Computed values

Calculations on In3GaSe2S2 [R3m] (pressure: 1.5 GPa) with rVV10 yield a volume of 26.4 Å³ per atom.
Calculations on CdI2-type hafnium disulphide (pressure: 4 GPa) with HSE06+D3 yield a volume of 20.4 Å³ per atom.
With DFT (LDA), we obtain for L12 PdCu3 (pressure: 4.5 GPa) a volume of 11.6 Å³ per atom. When PdCu3 (Pm-3m) at ambient pressure is measured, the volume is 12.56 Å³/atom (diffraction).
With DFT (LDA), we obtain for Mg5S3SeTe [Imm2] (pressure: 2 GPa) a volume of 24.0 Å³ per atom.